According to BEEF-vdW, trigonal La3BiSe2 (space group P-3m1, #164) ((0001) biaxial strain, ε = +0.5%) has a computed electronic band gap of 0.00 eV.

According to GGA-PBEsol, NaCrF6 (space group Fm-3m) (on the lattice of NaMoF6) (remark: doubtful: the average over energy may be far from the value at the Fermi level itself, and can even change the other way) has an electronic DOS in a window of about ±0.2 eV centered on the Fermi energy of 1.001 states/eV per atom.

According to SevenNet-0 (machine-learned potential), BaCaBiBr (space group R-3m) has a bulk modulus of 27 GPa.

According to TASK, rhombohedral AlB6As7 (space group R3, #146) has an electron effective mass m* of 0.30 m0.

At the GGA-PBEsol level, SrB2PtO6 (space group R-3) (-3.6% biaxial strain in the (0001) plane) shows a volume of 11.2 Å^3/atom.

At the MACE-MPA-0 (machine-learned potential) level, trigonal ordered Mg0.5Zn0.5MoP2 (space group P-3m1, #164) shows a bulk modulus of 90 GPa.

According to EAM (force field), TaW3Cu2 (space group Cmmm) (+3% uniaxial strain along [010], other dimensions held) (remark: doubtful: it relaxed to a cell whose proportions differ from the given one's by over 8%) has an energy difference ΔE with respect to the unstrained lattice of 13.42 meV atom⁻¹ and a uniaxial stress σ (positive in tension) of 9.140 GPa.

At the EV93 level, rhombohedral NaBrF6 (space group R-3m, #166) shows a hole effective mass (harmonic mean over directions) of 4.150 m0.

According to HSE, hexagonal W2GaC (space group P63/mmc, #194) has an electronic DOS in a window of about ±0.2 eV centered on the Fermi energy of 0.412 states/eV per atom, an arithmetic mean of the Voigt and Reuss shear moduli of 108.0 GPa, a modulus of elasticity (Hill average) of 280.3 GPa, an elastic constant C11 of 347.7 GPa, an elastic constant C12 of 121.8 GPa and an elastic constant C13 of 204.1 GPa.

At the GGA-PBEsol level, La3Y2AlO9 (space group P3m1) (on the lattice of La3Y2ScO9) shows a computed minimum direct energy gap of 2.551 eV.

At the HSE level, GeRuSi (space group Pnma) shows a computed electronic band gap of 0.00 eV.

At the GGA-PBEsol level, orthorhombic Sr2CoAuIn4 (space group Amm2, #38) shows a formation energy from the elements of -0.37 eV per atom.

At the HSE06+D3(BJ) level, trigonal NbW3S3Se5 (space group P3m1, #156) shows a computed electronic band gap of 0.00 eV.

According to GW (G0W0@r²SCAN), monoclinic Hf2Te3OCl4 (space group Cm, #8) has a computed minimum direct energy gap of 2.377 eV.

According to BEEF-vdW, tetragonal GdSH (space group P4/nmm, #129) (pressurized to 4 GPa) has a magnetization M of 2.33 Bohr magnetons per atom.

According to OFR2, hexagonal TaCu5 (space group P-62m, #189) has a formation energy from the elements of 0.09 eV per atom.

According to GGA-PBEsol, La5BiSe4 (space group I4/m) has a volume of 28.9 Å^3/atom.

At the AM05 level, B2 rhodium aluminide (space group Pm-3m, #221) ((001) biaxial strain, ε = +0.75%) shows a volume of 13.2 Å^3/atom.

At the RPA@r²SCAN level, monoclinic W2Nb2C3 (space group C2/m, #12) shows a formation energy from the elements of -0.35 eV per atom.

At the GGA-PBEsol level, monoclinic Ca8Te3SeF8 (space group C2/m, #12) (remark: doubtful) shows a hole effective mass (harmonic mean over directions) of 0.503 m0.

At the GGA-PBEsol level, monoclinic ordered AlGaS2.5Se0.5 (space group C2, #5) ((001) biaxial strain, ε = -1.5%) shows an electron effective mass m* of 0.42 m0.

According to HSE, Al5As3Se3 (space group Pmm2) (at 1.5 GPa) has a computed electronic band gap of 2.04 eV.

At the GGA-PBEsol level, tetragonal ordered NbCoSi0.5Ge0.5 (space group P-4m2, #115) (-1.2% axial strain in the [001] direction) shows a volume of 14.6 Å^3/atom.

At the PET-OMat-S (machine-learned potential) level, monoclinic Pb4CdSnS6 (space group P2/m, #10) shows a softest optical mode frequency at q = 0 (negative if unstable) of 29.04 1/cm.

According to HSEsol, cubic Cs2KCrF6 (space group Fm-3m, #225) has a volume of 17.7 Å^3/atom. As measured, it has a volume of 18.25 Å³/atom (diffraction).

According to r²SCAN, magnesium aluminum oxide spinel has a hole effective mass (harmonic mean over directions) of 2.668 m0.

At the GGA-PBEsol level, monoclinic HfTi2Zn2Al2 (space group Cm, #8) (ordered Cm structure with 70% unlike-atom pairs) shows a volume of 16.0 Å^3/atom.

According to GGA-PBEsol, rhombohedral dimanganese trioxide (space group R-3, #148) ((0001) biaxial strain, ε = -3%) has a magnetization M of 1.30 Bohr magnetons per atom.

At the rev-vdW-DF2 level, monoclinic AgAuBr4 (space group C2/m, #12) shows a median optical transition energy E_med of 0.884 eV.

According to r²SCAN, trigonal Sr3Ga3Ge2NbO14 (space group P321, #150) has a volume of 13.6 Å^3/atom.

At the GGA-PBEsol level, Ru3Mo2C2N3 (space group R3m) (at 16 GPa) shows a volume of 9.4 Å^3/atom.

According to WC, trigonal Y2CN2O2 (space group P-3m1, #164) has a volume of 13.6 Å^3/atom.